Calculated properties

Na7AgB4O10 (space group P1); PBE+D3; calculated direct band gap: 2.722 eV
orthorhombic GeSiO4 (space group Cmmm), +1% (001) biaxial strain; PBEsol; d_max from O to its first coordination shell: 1.950 angstrom; strain component in the direction normal to (001): -0.553 %
orthorhombic TiW2NbSi4 (space group Pmm2); PBEsol; density of states N(E) averaged over approximately E_F ± 0.2 eV: 0.462 states/eV per atom
cubic Mn2InO4 (space group Fd-3m); PBE+U; V/N: 12.7 Å^3/atom
hexagonal Na2LiSbO4 (space group P-6m2), +1% (0001) biaxial strain; r²SCAN+D3(BJ); V/N: 12.7 Å^3/atom
Ge2SSe, 2D slab; HSE03; calculated bandgap energy: 1.74 eV
orthorhombic GeSi7 (space group Cmm2); PBE; lowest Γ-point phonon frequency excluding acoustic modes (imaginary reported as negative): 102.9 cm^-1
monoclinic Ge8SSe4Te3 (space group Pm); SCAN (remark: doubtful: it includes the strain energy of another functional's geometry); ΔH_f: -0.10 eV atom⁻¹
trigonal BiGa2N3 (space group P3m1); r2SCAN (remark: doubtful: the cell is unstable against strain in DFT); C11: 59.19 GPa; C12: 287.8 GPa; C13: 54.37 GPa; C33: 182.0 GPa; C44: -612.6 GPa
orthorhombic In3PAs2 (space group Pmm2), +2% equibiaxial strain in (001), other strain components zero; r²SCAN+D3(BJ) (remark: doubtful: the gap is so narrow that the bands may be crossed or inverted); calculated bandgap energy: 0.10 eV; vs experimental value: unstrained In3PAs2 (alloy, F-43m): band gap 0.7 eV (0 K, transmission edge and photoluminescence)
WMoS4 (space group Pm), -0.5% biaxial strain in the (001) plane; HSE06@PBE; calculated direct band gap: 2.066 eV; vs experimental value: unstrained Mo0.5W0.5S2 (alloy, 2H, P63/mmc): smallest direct gap 1.94 eV (80 K, reflectance spectroscopy)
rhombohedral RuCoNi2Al4 (space group R-3m), -1.6% (0001) biaxial strain; revPBE; magnetic moment per atom: 0.14 μB per atom